Computed values

ScInO3 in Pna21
functional: r2SCAN meta-GGA
remark: doubtful
direction-averaged hole mass m_h (harmonic mean): 2.297 m_e

Sm2ZnGa in P4/mmm
functional: HSE06 hybrid DFT
lowest zone-centre optic mode frequency (negative when imaginary): 80.58 cm-1

zinc diarsenide in P-3m1
functional: HISS+SOC
computed electronic band gap: 0.00 eV
experimental value: ZnAs2 (monoclinic, P21/c): band gap = 1.05 eV (exciton optical spectroscopy)

Mg2CdZn2S5 in I-4m2, +3% biaxial strain in the (001) plane
functional: r2SCAN meta-GGA
total (electronic + ionic) dielectric constant: 8.0

CaZr2SeO8 in Cmmm
functional: r2SCAN meta-GGA
atomic volume: 12.1 Å3/atom

sodium zirconium chloride in R-3
functional: PET-OMAD-S+D3(BJ) (machine-learned potential)
lowest zone-centre optic mode frequency (negative when imaginary): 49.65 cm-1

ZnAlAsS in R3m, +3% biaxial strain in the (10-10) plane
functional: HSE06 hybrid DFT
computed electronic band gap: 1.85 eV

Lu3AsS2 in P-3m1
functional: DFT (PBEsol)
K_0: 101 GPa

In2GaF5 in I4mm, +1% uniaxial strain along [110]
functional: G0W0+BSE
index of refraction n at a wavelength of 589 nm accounting for electron-hole attraction: 1.897

Ag4SnSb in P4/mmm, +0.5% biaxial strain in the (110) plane
functional: AM05
atomic volume: 19.5 Å3/atom

B3 magnesium selenide, +0.8% biaxial strain in the (001) plane
functional: SOGGA11
remark: doubtful: the cells may be in different spin or electronic states, so their differences needn't come from the stated change
strain energy per atom: -7.300 meV/atom
average in-plane normal stress (+ tensile, − compressive): 0.036 GPa

CaRhSi5 in P4/mmm
functional: SevenNet-l3i5 (machine-learned potential)
enthalpy of formation: -0.18 eV/atom

Y2Ir2Cu in Immm, on the lattice of Y2Ir2Ag
functional: DFT (PBEsol)
mean density of states in a window of roughly ±0.2 eV centred on E_F: 0.555 states/eV per atom
direction-averaged ω_p: 3.754 eV
orientationally averaged ρλ figure of merit: 17.34 10⁻¹⁶ Ω m²

Ta4Au in I4/m, +1% biaxial strain in the (110) plane
functional: PET-OMAD-S (machine-learned potential)
remark: without LO-TO splitting
highest phonon wavenumber at q = 0 (without LO–TO splitting): 165 cm-1

CsLiZnS2 in C2/c
functional: r2SCAN meta-GGA
atomic volume: 23.5 Å3/atom

BaAuAl6 in P4/mmm
functional: PET-OMAD-S (machine-learned potential)
enthalpy of formation: -0.29 eV/atom

fluorine in I4/m, at 2 GPa
functional: r2SCAN+D3(BJ)
remark: without LO-TO splitting
highest phonon wavenumber at q = 0 (without LO–TO splitting): 1027 cm-1

KRb2P in Fm-3m
functional: PET-OMat-S+D3(BJ) (machine-learned potential)
atomic volume: 33.7 Å3/atom

stannite Cu2CdSiTe4, -1% uniaxial strain along [100]
functional: PET-MAD-S 1.6 (machine-learned potential)
remark: without LO-TO splitting
highest phonon wavenumber at q = 0 (without LO–TO splitting): 345 cm-1

LaNb2Ru3 in P4/mmm
functional: r2SCAN+SOC
atomic volume: 18.0 Å3/atom

cobalt distannide in I4/mcm, +1.2% uniaxial strain along [100]
functional: r2SCAN+SOC
mean density of states in a window of roughly ±0.2 eV centred on E_F: 0.446 states/eV per atom
strain energy per atom: 1.549 meV/atom
uniaxial stress (tension positive): 2.342 GPa

MgAu2F8 in C2/m, -4.5% biaxial strain in the (001) plane
functional: rVV10
remark: without LO-TO splitting
highest phonon wavenumber at q = 0 (without LO–TO splitting): 636 cm-1

BaSbAs in Amm2
functional: HSE06 hybrid DFT
atomic volume: 32.6 Å3/atom

Ca2MgNSb in P4/mmm
functional: PET-OMat-S (machine-learned potential)
K_0: 60 GPa